First-principles data

Rb2PdSSe [Imm2], neutral Pd vacancy, 35-atom cell
functional: mTASK
largest atomic spin magnetic moment: 0.306 Bohr magnetons

VH4O2ICl [Cm]
functional: DD-r2SCANH
remark: not the ground state
largest atomic spin magnetic moment: 2.692 Bohr magnetons

EuCuSb [P63/mmc]
functional: WC
largest atomic spin magnetic moment: 6.693 Bohr magnetons

monoclinic gadolinium orthoniobate, oxygen-site nitrogen (3-fold site), substitution level 1/16
functional: PBEsol
largest atomic spin magnetic moment: 6.877 Bohr magnetons

NiCO5 [#1]
functional: LDA+U
largest atomic spin magnetic moment: 1.601 Bohr magnetons

NiPbF6 [R-3]
functional: PBEsol
largest atomic spin magnetic moment: 1.636 Bohr magnetons

rubidium lanthanum tungstate (RbLaW2O8) [#12], oxygen-site chlorine (site 4 of 5), substitution level 1/16
functional: mTASK
remark: doubtful: differences from other cells or methods may come from unequal k-meshes, smearings or other settings
largest atomic spin magnetic moment: 0.834 Bohr magnetons

Cs4HClBr2 [#10], bromine-site sulfur (site 2 of 2), substitution level 1/8
functional: HSE06
remark: doubtful
largest atomic spin magnetic moment: 0.899 Bohr magnetons

(0001)-oriented Mn2MgF6 surface [#148], film thickness 15.2 Å
functional: HSE12
largest atomic spin magnetic moment: 4.464 Bohr magnetons

magnesium dicarbide (MgC2) [#136], magnesium-site iridium, substitution level 1/16
functional: HSE06
remark: doubtful: the result may have an error that comes from the set-up or the analysis
largest atomic spin magnetic moment: 0.633 Bohr magnetons

VBa2S4 [#11]
functional: HSE03
largest atomic spin magnetic moment: 0.939 Bohr magnetons

TiKCs2F6 [#225]
functional: HSE06
largest atomic spin magnetic moment: 0.786 Bohr magnetons

NbMo2VSe8 [#187], selenium-site arsenic (site 4 of 4), substitution level 1/24
functional: HSE06+D3(BJ)
largest atomic spin magnetic moment: 1.202 Bohr magnetons

nickel monoxide (NiO) [#166]
functional: LMBJ
largest atomic spin magnetic moment: 1.740 Bohr magnetons
experimental value: ordered moment 2 μB (rhombohedral, for Ni, neutron diffraction)

NaCl-type tin(II) selenide, tin-site hafnium, 3.7% Hf substitution
functional: r²SCAN
largest atomic spin magnetic moment: 0.003 Bohr magnetons

Zn2SiO4 [I-42d], Mo substituting for Zn, 1 in 16
functional: r²SCAN
remark: doubtful: two programs disagree under PBEsol
largest atomic spin magnetic moment: 2.368 Bohr magnetons

UCu2As2 [P-3m1], (11-20) surface, 4.0 Å film
functional: HSE06
largest atomic spin magnetic moment: 1.953 Bohr magnetons

(11-20)-oriented GaNiTlF6 surface [#149], film thickness 10.4 Å
functional: r2SCAN+rVV10
largest atomic spin magnetic moment: 1.760 Bohr magnetons

cobalt(II) tellurite (CoTeO3) [#62], (100) surface plane, film thickness 12.0 Å
functional: HSE06
remark: not the ground state
largest atomic spin magnetic moment: 2.711 Bohr magnetons

Na2ScCrSe4 [P2/m]
functional: PBEsol
largest atomic spin magnetic moment: 2.926 Bohr magnetons

CoHfSr2O6 [#139]
functional: HSE06
largest atomic spin magnetic moment: 0.966 Bohr magnetons

VMg2Br6 [#12], 2D sheet, 1L nanosheet
functional: rev-vdW-DF2
largest atomic spin magnetic moment: 2.618 Bohr magnetons

gamma-manganese(IV) oxide [#12]
functional: HISS
remark: not the ground state
largest atomic spin magnetic moment: 2.790 Bohr magnetons
experimental value: MnO2 (P42/mnm): ordered moment 2.34 μB (for Mn)

CaV2O5 [Pmmn]
functional: HLE17
remark: not the ground state
largest atomic spin magnetic moment: 1.090 Bohr magnetons